{"compound": "BP", "system": "two-dimensional crystal", "method": "HSE06@PBE", "conduction band minimum below the vacuum level [eV]": 3.98}
{"compound": "(100)-oriented ZrO2 surface", "space_group": "Pca2_1", "system": "slab thickness = 7.9 Å", "measured": "ZrO2 (amorphous): mean surface energy = 0.7 J/m² (surface enthalpy, derived from experimental data)", "method": "SevenNet-l3i5 (machine-learned potential)", "γ_surf [J/m²]": 1.03}
{"compound": "Cu2ZnSnS4", "space_group": "I-4", "measured": "a = 5.434, c = 10.85 Å (293 K, diffraction)", "method": "DFT-PBEsol", "lattice parameter a [Å]": 5.382, "cell length c [Å]": 10.77}
{"compound": "CsPbBr3", "space_group": "Pnma", "system": "(010) surface, 4.5 Å film", "measured": "CsPbBr3 (Pnma): ionisation energy = 5.8 eV (film)", "method": "HSE06@PBE", "ionization energy [eV]": 6.41}
{"compound": "(10-10)-oriented Li2SnF6 surface", "space_group": "P-31m", "system": "slab thickness = 17.5 Å", "method": "DFT-r2SCAN", "γ_surf [J/m²]": 0.37}
{"compound": "(010)-oriented CdZn2SSe2 surface", "space_group": "Cm", "system": "slab thickness = 4.1 Å", "method": "DFT (LDA)", "ionization energy [eV]": 6.13}
{"compound": "TiSiC2", "space_group": "P6_3mc", "system": "Hf(Ti) center, site fraction 1/8", "method": "DFT-HSE06", "calculated max. energy gap near EF [eV]": 1.610, "calculated HOMO-LUMO energy gap ΔEHL [eV]": 1.610}
{"compound": "(100)-oriented Si2CN4 surface", "space_group": "Aea2", "system": "slab thickness = 13.8 Å", "method": "optB88-vdW", "conduction band minimum below the vacuum level [eV]": 3.06}
{"compound": "ThReB4", "space_group": "Cmmm", "method": "r²SCAN+SOC", "mean density of states in a window of roughly ±0.4 eV centred on EF [states/eV per atom]": 0.228}
{"compound": "(11-20)-oriented MgZnO2 surface", "space_group": "P3m1", "system": "slab thickness = 8.2 Å", "method": "DFT-PBE", "conduction band minimum below the vacuum level [eV]": 3.67}
{"compound": "(100)-oriented Cs2PdI6 surface", "space_group": "I4/mmm", "system": "slab thickness = 4.6 Å", "method": "HSE06@PBE", "ionization energy [eV]": 6.37}
{"compound": "rock-salt TiN", "space_group": "Fm-3m", "system": "(110) surface, 10.4 Å film", "method": "DFT-PBE", "remark": "doubtful: it includes the strain energy of another functional's geometry", "γ_surf [J/m²]": 2.68}